Simulation summary

ScTaV₂Re₂ (No. 44), +1.12% shear, axes [001] and [010] by DFT (PBEsol) → density of states within about 0.2 eV of the Fermi level 0.458 states/eV per atom, energy relative to the unstrained cell 0.577 meV/atom, shear stress 1.044 GPa
HfMoN₂ (No. 187) by DFT (PBE) → density of states within about 0.2 eV of the Fermi level 0.275 states/eV per atom, mean Fermi velocity 2.461 10⁵ m/s
Ti₂TaCu₃ (No. 156) by DFT (PBEsol) → density of states within about 0.2 eV of the Fermi level 1.002 states/eV per atom
Sr2TiVO6 (P4/mmm), +0.8% biaxial strain in the (100) plane by DFT (PBE) → density of states within about 0.2 eV of the Fermi level 0.249 states/eV per atom, spin polarisation near the Fermi level 75.83 %, largest spin moment on one atom 0.827 μB, energy relative to the unstrained cell 1.515 meV/atom, mean in-plane stress, positive in tension 2.761 GPa
Sr2CoWO6 (Fm-3m) by SCAN → density of states within about 0.2 eV of the Fermi level 0.446 states/eV per atom, spin polarisation near the Fermi level -100 %, largest spin moment on one atom 2.703 μB; vs experimental value: Sr2CoWO6 (P21/c): ordered moment 2.35 μB (powder, for Co, 4 K, neutron diffraction)
BaGeO₂S (No. 123) by DFT (PBE) (remark: doubtful) → density of states within about 0.2 eV of the Fermi level 0.283 states/eV per atom
SrCu₂As₂ (No. 164), (0001)-plane biaxial strain: -2.4% by DFT (PBEsol) → density of states within about 0.2 eV of the Fermi level 0.540 states/eV per atom, energy relative to the unstrained cell 5.886 meV/atom, mean in-plane stress, positive in tension -2.205 GPa
PbZnSiS₄ (No. 160), (0001)-plane biaxial strain: -1.5% by DFT (PBEsol) → density of states within about 0.2 eV of the Fermi level 0.231 states/eV per atom
VPtSSe₃ (No. 156), +4.5% shear, axes [11̄00] and [0001] by r2SCAN+D3(BJ)-ATM → density of states within about 0.2 eV of the Fermi level 0.456 states/eV per atom, spin polarisation near the Fermi level 75.42 %, largest spin moment on one atom 1.462 μB
Sr2PtO2S2 (Imm2), at 9 GPa by r2SCAN+rVV10 (remark: doubtful) → density of states within about 0.2 eV of the Fermi level 0.055 states/eV per atom
NbNi (No. 166) by DFT-LDA → density of states within about 0.2 eV of the Fermi level 0.973 states/eV per atom, mean Fermi velocity 4.521 10⁵ m/s
Si4CSn3 (Pm), at 0.5 GPa by DFT-LDA (remark: doubtful: the k-mesh, or the interpolation on it, may be too coarse) → density of states within about 0.2 eV of the Fermi level 0.212 states/eV per atom
AgIn (No. 123), (100)-plane biaxial strain: +1% by DFT (PBEsol) → density of states within about 0.2 eV of the Fermi level 0.331 states/eV per atom, mean Fermi velocity 11.90 10⁵ m/s, mean in-plane stress, positive in tension -0.269 GPa
AgPdSn (No. 139), in the unit cell of AgAuSn by r2SCAN meta-GGA → density of states within about 0.2 eV of the Fermi level 0.421 states/eV per atom
Ga₂NP (No. 156), (0001)-plane biaxial strain: -2% by DFT (PBE) → density of states within about 0.2 eV of the Fermi level 0.092 states/eV per atom, energy relative to the unstrained cell 9.077 meV/atom, mean in-plane stress, positive in tension -4.571 GPa
KSrNbPO₆ (No. 216) by revTPSS → density of states within about 0.2 eV of the Fermi level 0.390 states/eV per atom
CdSnSb₂ (No. 160), [11̄00] axis strained uniaxially by +0.75% by DFT-LDA → density of states within about 0.2 eV of the Fermi level 0.212 states/eV per atom, mean Fermi velocity 4.720 10⁵ m/s, energy relative to the unstrained cell 0.243 meV/atom, uniaxial stress, positive in tension 0.287 GPa
A15 Ti₃Ir by DFT (PBE) → density of states within about 0.2 eV of the Fermi level 1.393 states/eV per atom
NbSi₄C₅ (No. 160) by DFT (PBEsol) → density of states within about 0.2 eV of the Fermi level 0.254 states/eV per atom
TaW₃Ag (No. 8), [001] axis strained uniaxially by -2% by DFT (PBE) (remark: doubtful: the average over energy may be far from the value at the Fermi level itself, and can even change the other way) → density of states within about 0.2 eV of the Fermi level 0.651 states/eV per atom
PbSiGe₂ (No. 156), (112̄0)-plane biaxial strain: -1% by DFT (PBEsol) → density of states within about 0.2 eV of the Fermi level 0.196 states/eV per atom, energy relative to the unstrained cell 1.655 meV/atom, mean in-plane stress, positive in tension -0.921 GPa
NbWS2Se2 (P3m1) by DFT (PBE) → density of states within about 0.2 eV of the Fermi level 0.469 states/eV per atom
Zr₂WMoN₄ (No. 8) by LDA (VWN) → density of states within about 0.2 eV of the Fermi level 0.319 states/eV per atom
cubic LaFeO3 (Pm-3m) by WC → density of states within about 0.2 eV of the Fermi level 0.493 states/eV per atom, spin polarisation near the Fermi level -55.49 %
KTl₂Bi (No. 225) by DFT (PBEsol) → density of states within about 0.2 eV of the Fermi level 0.150 states/eV per atom, mean Fermi velocity 6.626 10⁵ m/s
Fe₂O₃ (No. 167) by WC → density of states within about 0.2 eV of the Fermi level 0.763 states/eV per atom, spin polarisation near the Fermi level -99.69 %, largest spin moment on one atom 0.908 μB; vs experimental value: Fe2O3 (α, corundum, R-3c): ordered moment 5 μB (for Fe)
NbTiC (No. 156) by DFT (PBEsol) → density of states within about 0.2 eV of the Fermi level 1.017 states/eV per atom, mean Fermi velocity 2.510 10⁵ m/s
NbWCO (No. 156) by DFT (PBEsol) → density of states within about 0.2 eV of the Fermi level 0.824 states/eV per atom, mean Fermi velocity 2.091 10⁵ m/s
NiFeSe2 (P-4m2) by r2SCAN meta-GGA (remark: not the ground state) → density of states within about 0.2 eV of the Fermi level 0.833 states/eV per atom, mean Fermi velocity 2.837 10⁵ m/s, spin polarisation near the Fermi level -4.19 %, largest spin moment on one atom 2.948 μB
PdSi (No. 198) by DFT (PBEsol) → density of states within about 0.2 eV of the Fermi level 0.324 states/eV per atom
RuCrCN (No. 186) by DFT (PBEsol) → density of states within about 0.2 eV of the Fermi level 0.678 states/eV per atom
Mn2FeCo (Pmm2), +2% uniaxial strain along [001] by r2SCAN meta-GGA (remark: doubtful) → density of states within about 0.2 eV of the Fermi level 1.103 states/eV per atom, mean Fermi velocity 2.801 10⁵ m/s